Computed values

[LDA] RbKC2O2 (space group Cmcm), uniaxial strain ∥ [010]: -1.5%: calculated direct band gap = 1.965 eV
[HSE12] GaSbO4 (space group C2/m), +2.25% shear, axes [010] and [001]: calculated direct band gap = 3.842 eV
[SOGGA11-X] KTlBr2 (space group R-3m): calculated direct band gap = 5.644 eV, G_H = 7.51 GPa, Hill-averaged Young's modulus = 19.77 GPa, elastic stiffness constant C11 = 26.99 GPa, elastic stiffness constant C12 = 11.04 GPa, elastic stiffness constant C13 = 15.15 GPa
[DD-RSH-CAM] CsLiZnTe2 (space group I-4m2): calculated direct band gap = 2.964 eV
[PBE0] Ga2Al4P3As3 (space group Cm): calculated direct band gap = 2.826 eV
[DD-RSH-CAM] CaInI3 (space group R3m): calculated direct band gap = 5.225 eV
[r2SCAN] Cs2CAs2 (space group I4/mmm): calculated direct band gap = 1.829 eV
[r2SCANh+SOC] CaSn2S3 (space group P-3m1), at a pressure of 4.5 GPa: calculated direct band gap = 0.782 eV, median of the energy distribution of optical transitions = 3.934 eV
[PBEsol] Li6UO6 (space group R-3m), (0001)-plane biaxial strain: +3%, cell clamped out of plane: calculated direct band gap = 2.190 eV
[MS1] Pb2Zn2S3Te (space group R3m): calculated direct band gap = 1.044 eV
[GW (G₀W₀@PBEsol)] Ga2AlPAs2 (space group Imm2), (010) plane strained biaxially by -1%: calculated direct band gap = 1.986 eV
[DSH] CsKTi2O12I2 (space group C2): calculated direct band gap = 5.725 eV
[PBEsol] MgZnO2 (space group I-42d), (001)-plane biaxial strain: +1.5%, cell clamped out of plane: calculated direct band gap = 1.824 eV [lab value: MgZnO2 (alloy, P63mc): band gap 4.5 eV (film)]
[r2SCAN] CaBi2SiO6 (space group R3): calculated direct band gap = 3.321 eV
[r2SCAN] Ag4HgGe2Te7 (space group Cc): calculated direct band gap = 0.221 eV
[HSE06@PBE] LiBGeO4 (space group I-4), (110) plane strained biaxially by +1%: calculated direct band gap = 6.892 eV
[HSE06] Al4NP2As (space group P3m1), at 7.5 GPa: calculated direct band gap = 0.822 eV
[QSGW] Li2HfF6 (space group P-31m), at a pressure of 3 GPa (remark: doubtful: the step to a band edge, which was taken from another method's bands, may not hold here): calculated direct band gap = 13.97 eV
[rVV10] C7H6N4Se (space group P-1): calculated direct band gap = 1.709 eV
[evGW0@r2SCAN] delta-VPO5, uniaxial strain ∥ [001]: +2%: calculated direct band gap = 4.516 eV
[B3PW91] Bi2GeO5 (space group Cmc21), (001) plane strained biaxially by +3%: calculated direct band gap = 4.160 eV [lab value: Bi2GeO5 (orthorhombic, Cmc21): optical gap 3.35 eV (powder, nanostructure, from absorption edge near 370 nm, nanosheet microflowers, UV-vis diffuse reflectance)]
[SOGGA11-X] Ge2HfZrO6 (space group Pm): calculated direct band gap = 6.623 eV
[evGW0@PBEsol] AsS2 (space group C2/m), uniaxial strain ∥ [010]: -1%: calculated direct band gap = 1.863 eV
[GLLB-SC] CdZn5Se4Te2 (space group P31m): calculated direct band gap = 1.649 eV